Calculated properties

Formula, Symmetry, Case, Method, Maximum site-projected spin moment [μB], experimental value
CrNiSe2, P-3m1, -0.8% uniaxial strain along [1-100], HSEsol, 3.181, -
CeAg2Ge2, I4/mmm, -, AM05, 0.709, "ordered moment 1.23 μB (for Ce, roughly, in an amplitude-modulated spin-density wave, at 1.5 K, by neutron diffraction, on a single crystal)"